Calculated properties

Sn2GeSi in No. 5 was studied in r2SCAN meta-GGA, where its lattice constant a equals 8.589 Å, its b-axis lattice constant equals 8.591 Å, its c-axis lattice parameter equals 7.336 Å, its density ρ equals 5.074 g/cc, its mean NN distance equals 2.507 Å and its conventional unit cell angle β equals 125.2 °.

Within r2SCAN meta-GGA, CsZn4BiAs2 in No. 123 (at a pressure of 0.5 GPa) is found to have a lattice constant a of 4.251 Å, a c-axis lattice parameter of 11.08 Å, a density ρ of 6.249 g/cc, a mean NN distance of 2.713 Å, a min. Cs–1NN distance of 3.788 Å and a distance from cesium to the furthest atom in its first coordination sphere of 4.251 Å.

Within HSE06+D3, AsSBr in No. 11 is found to have a lattice constant a of 6.288 Å, a b-axis lattice constant of 3.711 Å, a c-axis lattice parameter of 6.729 Å, a density ρ of 3.953 g/cc, a mean NN distance of 2.430 Å and a mean S–neighbor distance (3 nearest neighbors) of 2.432 Å.

CoPt8 in No. 139 was studied in r2SCAN meta-GGA, where its lattice constant a equals 8.307 Å, its c-axis lattice parameter equals 3.898 Å, its density ρ equals 20.00 g/cc, its mean NN distance equals 2.717 Å, its min. Pt–1NN distance equals 2.699 Å and its distance from platinum to the furthest atom in its first coordination sphere equals 2.842 Å.

Pb4S3Se in No. 47 was studied in r2SCAN meta-GGA, where its lattice constant a equals 4.256 Å, its b-axis lattice constant equals 6.045 Å, its c-axis lattice parameter equals 8.516 Å, its density ρ equals 7.609 g/cc, its mean NN distance equals 2.993 Å and its mean Pb–neighbor distance (6 nearest neighbors) equals 3.014 Å.

IrZnGa in No. 189 was studied in r2SCAN meta-GGA, where its lattice constant a equals 7.111 Å, its c-axis lattice parameter equals 2.991 Å, its density ρ equals 12.45 g/cc and its mean NN distance equals 2.583 Å.

chalcopyrite ZnGeSb2 in I-42d (+1.5% biaxial strain in the (001) plane) was studied in r2SCAN meta-GGA, where its lattice constant a equals 6.210 Å, its c-axis lattice parameter equals 12.00 Å, its density ρ equals 5.477 g/cc, its mean NN distance equals 2.654 Å, its min. Ge–1NN distance equals 2.670 Å and its distance from germanium to the furthest atom in its first coordination sphere equals 2.670 Å.

TiNbRu3Ga in No. 38 was studied in r2SCAN meta-GGA, where its lattice constant a equals 3.117 Å, its b-axis lattice constant equals 4.313 Å, its c-axis lattice parameter equals 12.99 Å, its density ρ equals 9.764 g/cc, its mean NN distance equals 2.636 Å and its min. Nb–1NN distance equals 2.640 Å.

In experiments on SiO2 (Cc), a = 18.54, b = 4.99, c = 23.83 Å (X-ray diffraction, on the paper's own axes) and the density is 2.27 g/cm³ (low tridymite (monoclinic), 293 K). Within r2SCAN meta-GGA, SiO2 (silicon dioxide) in No. 9 is found to have a lattice constant a of 5.053 Å, a b-axis lattice constant of 8.626 Å, a c-axis lattice parameter of 8.292 Å, a density ρ of 2.209 g/cc, a mean NN distance of 1.608 Å and a conventional unit cell angle β of 91.88 °.

Within r2SCAN meta-GGA, Sn9Si in R3m (+1% biaxial strain in the (0001) plane) is found to have a lattice constant a of 4.615 Å, a c-axis lattice parameter of 55.67 Å, a density ρ of 5.320 g/cc, a mean NN distance of 2.782 Å, a min. Sn–1NN distance of 2.614 Å and a distance from tin to the furthest atom in its first coordination sphere of 2.853 Å.

Tl2Ga2S3Te in P3m1 (at 2 GPa) was studied in r2SCAN+D3(BJ), where its lattice constant a equals 3.849 Å, its c-axis lattice parameter equals 15.80 Å, its density ρ equals 6.325 g/cc, its mean NN distance equals 2.530 Å, its min. Ga–1NN distance equals 2.408 Å and its distance from gallium to the furthest atom in its first coordination sphere equals 2.597 Å.

YInO3 (yttrium indate) in No. 62 (at a pressure of 3 GPa) was studied in r2SCAN meta-GGA, where its lattice constant a equals 5.794 Å, its b-axis lattice constant equals 8.033 Å, its c-axis lattice parameter equals 5.457 Å, its density ρ equals 6.584 g/cc, its mean NN distance equals 2.155 Å and its min. In–1NN distance equals 2.123 Å.

As measured, Si2N2O (Cmc21) has a = 8.891, b = 5.478, c = 4.83 Å (diffraction, on the paper's own axes). As measured, unstrained Si2N2O (sinoite, Cmc21) has a density of 2.84 g/cm³. Within r2SCAN meta-GGA, Si2N2O (disilicon dinitride oxide) in No. 36 ((001)-plane biaxial strain: +3%) is found to have a lattice constant a of 9.155 Å, a b-axis lattice constant of 5.667 Å, a c-axis lattice parameter of 4.806 Å, a density ρ of 2.669 g/cc, a mean NN distance of 1.680 Å and a min. Si–1NN distance of 1.648 Å.

CdIn4P4S in R3m was studied in r2SCAN meta-GGA, where its lattice constant a equals 4.172 Å, its c-axis lattice parameter equals 51.19 Å, its density ρ equals 4.697 g/cc and its mean NN distance equals 2.534 Å.

Ga4BAs5 in No. 82 was studied in r2SCAN meta-GGA, where its lattice constant a equals 8.658 Å, its c-axis lattice parameter equals 5.499 Å, its density ρ equals 5.352 g/cc and its mean NN distance equals 2.272 Å.

As measured, ZnTe (zinc blende, F-43m) has a density of 5.54 g/cm³. Within r2SCAN meta-GGA, ZnTe (zinc telluride) in No. 136 is found to have a lattice constant a of 7.443 Å, a c-axis lattice parameter of 4.344 Å, a density ρ of 5.326 g/cc, a mean NN distance of 2.626 Å and a mean Zn–neighbor distance (4 nearest neighbors) of 2.653 Å.